HgNi [Pm$\bar{3}$m] by PBEsol+DMFT → largest persistent d-electron local moment in the paramagnet 0.103 μB, largest instantaneous d-shell moment m$_{inst}$ 0.925 μB, quasiparticle mass enhancement 1.532
Mg$_2$Al$_2$Te$_4$Se [P$\bar{3}$m1], +0.5% uniaxial strain along [1-100] by HSE06+D3 (remark: doubtful: the cell may not be fully relaxed) → lattice constant a 4.143 Å, c-axis length 17.25 Å, theoretical density 4.499 g/cm3, mean NN distance 2.650 Å, mean strain normal to the load axis -0.229 %
CaLa$_2$Ir [R3m], at 4 GPa by DFT-r2SCAN → relative change in volume ΔV/V$_0$ -13.28 %
Zn$_5$S$_2$SeTe$_2$ [R3m] by r2SCAN+SOC (remark: doubtful: it includes the strain energy of another functional's geometry) → ΔE$_f$ -0.72 eV atom⁻¹
CaNi$_3$ZnAl [P2/m], -1.5% uniaxial strain along [100], other dimensions held by BEEF-vdW → mean density of states in a window of roughly ±0.2 eV centred on E$_F$ 0.556 states/eV per atom, ΔE vs. the undeformed cell 1.865 meV atom⁻¹, uniaxial stress (tension positive) -2.518 GPa
Pb$_4$Si$_3$C [P3m1] by DFT-PBEsol → calculated energy gap 0.00 eV
Ta$_4$GaSiN$_2$ [P$\bar{6}$m2] by PET-OMat-S (machine-learned potential) → bulk modulus B 214 GPa
ZrGaAl$_2$ [I4/mmm], at 15 GPa by DFT-r2SCAN → wavenumber of the lowest-lying optical phonon at the Brillouin zone centre (negative if imaginary) 92.22 cm^-1
CaSn$_2$N$_2$ [R$\bar{3}$m] by rev-vdW-DF2 → hole effective mass (harmonic mean over directions) 0.377 m_0, Hill shear modulus 26.15 GPa, Young's modulus (Voigt–Reuss–Hill average) 65.37 GPa, elastic constant C$_{11}$ 158.6 GPa, elastic constant C$_{12}$ 42.00 GPa
silver metaborate [C2/m] by r2SCAN+rVV10 → smallest separation between any silver atom and another atom 2.162 Å
chalcopyrite ZnSnP2 [I-42d] by DFT-PBEsol → wavenumber of the lowest-lying optical phonon at the Brillouin zone centre (negative if imaginary) 78.81 cm^-1, directionally averaged lattice thermal conductivity κ$_L$ at 300 K 38.53 W/m·K, phonon thermal conductivity perpendicular to the c-axis at 300 K 37.38 W/m·K, lattice thermal conductivity in the c direction at 300 K 40.83 W/m·K, κ$_l$,avg (300 K, no isotope scattering) 44.46 W/m·K; vs experiment: thermal conductivity 4.2 W/(m K) (polycrystal, 300 K, flash thermal diffusivity)
scandium disilicide [Cmcm] by PET-OMat-S (machine-learned potential) → ΔE$_f$ -0.52 eV atom⁻¹
TaAsO$_5$ [P4/nmm] by PET-OMAD-S (machine-learned potential) → V/N 12.9 Å^3/atom
In$_2$Mg [C2/m] by DFT-PBEsol → calculated energy gap 0.00 eV
Fe$_6$ZnGe [P4/mmm], -1.6% biaxial strain in the (001) plane by DFT-r2SCAN → lattice constant a 3.583 Å, c-axis length 7.428 Å, theoretical density 8.240 g/cm3, mean NN distance 2.533 Å, shortest Ge nearest-neighbour distance 2.533 Å, longest center-to-vertex distance in the Ge coordination polyhedron 2.579 Å
LiSeS7 [Cm] by rVV10 → mean shortest distance from Se to any other atom 2.077 Å, mean shortest distance from S to any other atom 1.952 Å